- Y6GeTe3Se2 (C2/m): HSE06 enthalpy of formation -1.70 eV per atom
- Ca4Cd2As2BiSb (Cm), constrained to the Ca4Mg2As2BiSb lattice: HSE06 calculated lowest direct bandgap 1.080 eV
- W2VSe4Te2 (P3m1): HSE06+D3(BJ) (remark: doubtful) calculated energy gap 0.41 eV
- KPH (P1), +3% strain along the [100] axis, no transverse cell relaxation: PBEsol energy difference ΔE with respect to the unstrained lattice 0.587 meV per atom, uniaxial stress (+ tensile, − compressive) 0.584 GPa
- Zr2RuSi3 (P63/mmc): LDA (remark: doubtful: it includes the strain energy of another functional's geometry) enthalpy of formation -0.83 eV per atom
- ordered LaLiSi0.25Ge0.75 (C2), constrained to the La4Zn4SiGe3 lattice: PET-MAD-S 1.6 (machine-learned potential) Hill shear modulus 22.62 GPa, VRH-averaged elastic modulus E 58.98 GPa, Poisson's ratio (Hill) 0.304, polycrystalline longitudinal sound velocity 4.013 km/s, speed of sound (shear waves, polycrystal) 2.130 km/s, θD from the mean sound velocity 249.1 K
- Ga2Al4P3Sb3 (P-4m2), (001) plane strained biaxially by -3.6%, remaining dimensions unchanged: HSE06 CBM effective mass 0.26 mₑ
- ZnPbO3 (R32), ordering with R32 symmetry, 57% of pairs unlike: MACE-MPA-0 (machine-learned potential) ΔE relative to the R3c configuration 5.003 meV per atom
- CaInVF6 (P312), +1% uniaxial strain along [0001]: HSE06 net magnetic moment μ 0.22 μ_B/atom
- ordered ScGa2Al0.5In0.5O6 (C2), uniaxial [100] strain of +1%: r2SCAN CBM effective mass 0.35 mₑ
- ZrRuMnAl (F-43m), uniaxial [001] strain of -1.6%: LDA mean density of states in a window of roughly ±0.2 eV centred on EF 1.079 states/eV per atom, average Fermi velocity 1.901 10⁵ m/s, spin polarisation near the Fermi level -81.92 %, maximum atom-resolved spin moment 1.689 μB, energy difference ΔE with respect to the unstrained lattice 2.356 meV per atom, uniaxial stress (+ tensile, − compressive) -3.276 GPa
- Rh7Co (Fm-3m): PBEsol (remark: not the ground state) bulk modulus B0 279 GPa
- C13H11Br2N2Sb (Cm), ε_biax = +0.8% in the (001) plane: LDA calculated lowest direct bandgap 2.049 eV
- NbMoRuNi (F-43m): HSE06 calculated energy gap 0.00 eV
- Pb5Bi2O2 (P4/mmm), constrained to the Ba5Bi2O2 lattice: PBEsol (remark: doubtful) mean density of states in a window of roughly ±0.2 eV centred on EF 0.154 states/eV per atom
- carbon oxysulfide (COS) (R3m): SevenNet-l3i5+D3(BJ) (machine-learned potential) elastic constant C44 2.01 GPa, Poisson's ratio (Hill) 0.073
- ordered YAgZr0.5Ti0.5S4 (C2/m): SCAN (remark: doubtful: it includes the strain energy of another functional's geometry) enthalpy of formation -1.61 eV per atom
- NiAg2CuIn2 (P3m1), ε_biax = -4.5% in the (0001) plane: PBEsol mean density of states in a window of roughly ±0.2 eV centred on EF 0.303 states/eV per atom, energy difference ΔE with respect to the unstrained lattice 47.83 meV per atom, average in-plane normal stress (+ tensile, − compressive) -10.30 GPa
- La2CoAg (P21/m), +0.75% uniaxial strain along [010]: PET-OMat-S (machine-learned potential) (remark: doubtful: it relaxed to a cell whose proportions differ from the given one's by over 8%) atomic volume 25.8 Å^3/atom
- LaCoPdSb2 (P4/nmm): r2SCAN enthalpy of formation -0.79 eV per atom
- Ga4BP5 (R3m), at 6 GPa: PBEsol (remark: doubtful) CBM effective mass 0.26 mₑ
- CuCd2GaS4 (Pmn21): PET-OMat-S (machine-learned potential) atomic volume 22.4 Å^3/atom
- Zr2CoSi2 (C2/m), uniaxial [001] strain of +1.5%: r2SCAN cell length a 9.931 angstrom, b lattice parameter 3.854 angstrom, c-axis lattice parameter 9.581 angstrom, density 6.171 g/cm³, average nearest-neighbor distance ⟨dNN⟩ 2.470 angstrom, minimum first-shell coordination distance d_min of Co 2.251 angstrom
- Mg5ZnSe3Te3 (P3m1), ε_biax = +0.75% in the (11-20) plane: PBEsol CBM effective mass 0.17 mₑ
- lanthanum manganite (LaMnO3) (C2/m): PBEsol (remark: not the ground state) atomic volume 11.7 Å^3/atom [measured: LaMnO3 (Pnma): volume = 12.14 Å³/atom (diffraction)]
- W6PtAl (P4/mmm): mTASK calculated energy gap 0.00 eV
- CoNi2InSb (P3m1), constrained to the PdNi2InSb lattice: r²SCAN+rVV10 calculated energy gap 0.00 eV
- ordered BiSbS0.5Te2.5 (R3m): LDA mh* (harmonic average over directions) 0.195 mₑ
- C3H5AuClN (P21/m): evGW0@r²SCAN calculated lowest direct bandgap 6.312 eV
- V4Pd (Fmmm), at 4 GPa: SevenNet-l3i5 (machine-learned potential) atomic volume 13.6 Å^3/atom
- ZrPd2NiSi4 (Pm), ε_biax = +1.5% in the (100) plane: r2SCAN mean density of states in a window of roughly ±0.2 eV centred on EF 0.368 states/eV per atom, energy difference ΔE with respect to the unstrained lattice 3.861 meV per atom, average in-plane normal stress (+ tensile, − compressive) 2.632 GPa
- Si2CAs4 (Aea2): PET-OMat-S (machine-learned potential) bulk modulus B0 24 GPa